{"compound": "HfZrSi2O8", "space_group": "I-4m2", "method": "DFT-PBE", "hole mass (harmonic mean over directions) [m_e]": 2.423}
{"compound": "β-dimagnesium silicide", "system": "under biaxial strain of -1% in the (110) plane", "method": "DFT-r2SCAN", "energy relative to the unstrained cell [meV/atom]": 1.931, "mean in-plane stress, positive in tension [GPa]": -1.492}
{"compound": "3R-calcium disilicide", "system": "-2.4% uniaxial strain parallel to [1-100]", "method": "DFT-PBEsol", "lattice constant c [Å]": 15.71, "density [g/cm³]": 2.468, "mean distance to the nearest neighbour [Å]": 2.599, "shortest distance from Si to its first shell of neighbours [Å]": 2.379, "longest distance from Si to its first shell of neighbours [Å]": 2.397, "mean transverse strain [%]": 0.547, "experimental value": "unstrained CaSi2 (3-layer polytype, R-3m): a = 3.825, c = 15.882 Å (powder X-ray diffraction); unstrained CaSi2 (C12, R-3m): density 2.5 g/cm³"}
{"compound": "TaWAl4", "space_group": "P4/mmm", "method": "PET-MAD-S 1.6 (machine-learned potential)", "remark": "without LO-TO splitting", "highest zone-center phonon [cm⁻¹]": 372}
{"compound": "WTiCSi", "space_group": "Pmm2", "method": "PET-OMat-S (machine-learned potential)", "shear modulus (Hill average) [GPa]": 74.38, "Young's modulus (Hill average) [GPa]": 197.5, "Poisson's ratio (Hill average)": 0.328, "longitudinal speed of sound in a polycrystal [km/s]": 5.856, "transverse speed of sound in a polycrystal [km/s]": 2.965, "elastic Debye temperature [K]": 417.2}
{"compound": "germanium carbide", "space_group": "R-3m", "system": "under biaxial strain of +1.2% in the (0001) plane", "method": "DFT-PBEsol", "lattice constant a [Å]": 3.259, "lattice constant c [Å]": 16.34, "density [g/cm³]": 5.610, "mean distance to the nearest neighbour [Å]": 1.788, "shortest distance from Ge to its first shell of neighbours [Å]": 2.014, "longest distance from Ge to its first shell of neighbours [Å]": 2.014}
{"compound": "MoTaCN", "space_group": "P4/mmm", "method": "DFT-PBEsol", "lowest optical phonon at the zone centre (negative if imaginary) [cm⁻¹]": -65.32}
{"compound": "B19 WIr", "system": "under biaxial strain of +0.75% in the (001) plane", "method": "PET-OMat-S (machine-learned potential)", "energy relative to the unstrained cell [meV/atom]": 3.320, "mean in-plane stress, positive in tension [GPa]": 4.691}
{"compound": "InGaN2", "space_group": "P-4m2", "method": "HSE03", "theoretical band gap [eV]": 1.22, "experimental value": "In0.5Ga0.5N (alloy, wurtzite, P63mc): band gap 1.75 eV (film, 295 K, optical absorption)"}
{"compound": "ScP", "space_group": "Fm-3m", "system": "on the lattice of ScAs", "method": "DFT-PBEsol", "phonon-limited resistivity at 300 K [μΩ cm]": 18.7}
{"compound": "rock-salt CsCl", "space_group": "Fm-3m", "method": "GW (G₀W₀@PBEsol)", "theoretical smallest direct gap [eV]": 7.585, "experimental value": "CsCl (Pm-3m): band gap 8.3 eV"}
{"compound": "rock-salt titanium(III) nitride", "method": "PET-OMAD-S (machine-learned potential)", "shear modulus (Hill average) [GPa]": 166.3, "Young's modulus (Hill average) [GPa]": 417.1, "elastic constant C11 [GPa]": 594.8, "elastic constant C12 [GPa]": 126.8, "elastic constant C44 [GPa]": 131.9, "Poisson's ratio (Hill average)": 0.254, "experimental value": "shear modulus 173 GPa (Brillouin scattering), Young's modulus 440 GPa, C11 625 GPa (cubic), C12 171 GPa (cubic), C44 163 GPa (cubic), Poisson's ratio 0.25"}
{"compound": "Al2AsSb", "space_group": "P-4m2", "method": "DFT-PBEsol", "remark": "without LO-TO splitting", "highest zone-center phonon [cm⁻¹]": 356}
{"compound": "rock-salt sodium fluoride", "space_group": "Fm-3m", "method": "DFT (LDA)", "shear modulus (Hill average) [GPa]": 37.08, "Young's modulus (Hill average) [GPa]": 92.64, "elastic constant C11 [GPa]": 134.9, "elastic constant C12 [GPa]": 24.85, "elastic constant C44 [GPa]": 28.32, "highest zone-centre vibration of the computed cell [cm⁻¹]": 312.6, "experimental value": "shear modulus 31.4 GPa, Young's modulus 77 GPa (cubic, 293 K, polycrystal average from single-crystal data), C11 97.1 GPa (villiaumite, single crystal, 298 K), C12 22.9 GPa (4.2 K), C44 28.2 GPa (NaCl type, single crystal, 298 K)"}
{"compound": "GaBNP", "space_group": "P3m1", "system": "under biaxial strain of +3% in the (0001) plane", "method": "CHGNet 0.3.0 (machine-learned potential)", "volume [Å³ per atom]": 12.7}
{"compound": "LuTl3", "space_group": "Pm-3m", "method": "PET-OMAD-S (machine-learned potential)", "bulk modulus [GPa]": 45}
{"compound": "yttrium monotelluride", "space_group": "P-6m2", "system": "lattice parameters set to ZrTe values", "method": "DFT-PBEsol", "density of states within about 0.2 eV of the Fermi level [states/eV per atom]": 1.201, "mean Fermi velocity [10⁵ m/s]": 2.890}
{"compound": "alpha-aluminium trifluoride", "space_group": "R-3c", "method": "DFT-PBE", "volume [Å³ per atom]": 11.8, "experimental value": "volume 10.90 Å³/atom (diffraction)"}
{"compound": "B2 WMo", "space_group": "Pm-3m", "method": "DFT-PBEsol", "remark": "without LO-TO splitting", "highest zone-center phonon [cm⁻¹]": 188}
{"compound": "zirconium monosulfide", "space_group": "P-6m2", "system": "lattice parameters set to TiS values", "method": "DFT (LDA)", "lowest optical phonon at the zone centre (negative if imaginary) [cm⁻¹]": 442.6}
{"compound": "AlBNAs", "space_group": "R3m", "system": "+2.4% biaxial strain in the (10-10) plane", "method": "PBE0", "theoretical band gap [eV]": 1.49}
{"compound": "TaNbMo2", "space_group": "Cmm2", "method": "DFT-PBEsol", "theoretical band gap [eV]": 0.00}
{"compound": "2H-carborundum", "system": "under an applied pressure of 5 GPa", "method": "DFT-PBEsol", "change in volume [%]": -2.129}
{"compound": "TiNbAlC", "space_group": "P-6m2", "method": "DFT-r2SCAN", "formation energy [eV per atom]": -0.76}
{"compound": "rhombohedral BaTiO3", "space_group": "R3m", "system": "+1.5% uniaxial strain along [0001]", "method": "PET-MAD-S 1.6 (machine-learned potential)", "energy relative to the unstrained cell [meV/atom]": 2.044, "uniaxial stress, positive in tension [GPa]": 3.270}
{"compound": "wurtzite magnesium selenide", "space_group": "P6_3mc", "system": "under biaxial strain of +2% in the (0001) plane", "method": "DFT-PBEsol", "theoretical smallest direct gap [eV]": 2.285, "experimental value": "unstrained MgSe (zinc blende, F-43m): band gap 4.05 eV (300 K)"}
{"compound": "fluorite calcium difluoride", "method": "DFT-PBE", "remark": "without LO-TO splitting", "highest zone-center phonon [cm⁻¹]": 307, "experimental value": "highest zone-centre phonon 320 cm⁻¹ (fluorite, Raman spectroscopy)"}
{"compound": "2H-aluminium nitride", "system": "under biaxial strain of -2.25% in the (0001) plane", "method": "PET-MAD-S 1.6+D3(BJ) (machine-learned potential)", "mean lattice thermal conductivity at 300 K [W/(m K)]": 345.1, "lattice thermal conductivity across the c axis at 300 K [W/(m K)]": 353.2, "lattice thermal conductivity along the c axis at 300 K [W/(m K)]": 329.0, "mean lattice thermal conductivity at 300 K with a single isotope of each element [W/(m K)]": 345.6, "experimental value": "unstrained AlN (2H, P63mc): thermal conductivity 285 W/(m K); unstrained AlN (P63mc): thermal conductivity 180 W/(m K) (ceramic, sintered), thermal conductivity 285 W/(m K) (295 K)"}
{"compound": "BPSe4", "space_group": "I-4", "method": "MACE-MPA-0 (machine-learned potential)", "elastic constant C44 [GPa]": 19.56, "Poisson's ratio (Hill average)": 0.291, "longitudinal speed of sound in a polycrystal [km/s]": 3.356, "transverse speed of sound in a polycrystal [km/s]": 1.821, "elastic Debye temperature [K]": 207.3}
{"compound": "antiperovskite MgCNi3", "system": "under biaxial strain of -1% in the (001) plane", "method": "DFT-PBEsol", "remark": "without LO-TO splitting", "highest zone-center phonon [cm⁻¹]": 640}
{"compound": "hcp lanthanum metal", "space_group": "P6_3/mmc", "method": "DFT-PBEsol", "volume [Å³ per atom]": 34.5, "experimental value": "La (Fm-3m): volume 37.30 Å³/atom (diffraction)"}
{"compound": "LiPd", "space_group": "P-6m2", "method": "PET-OMAD-S (machine-learned potential)", "elastic constant C44 [GPa]": 24.53, "Poisson's ratio (Hill average)": 0.307, "longitudinal speed of sound in a polycrystal [km/s]": 4.576, "transverse speed of sound in a polycrystal [km/s]": 2.415, "elastic Debye temperature [K]": 337.8}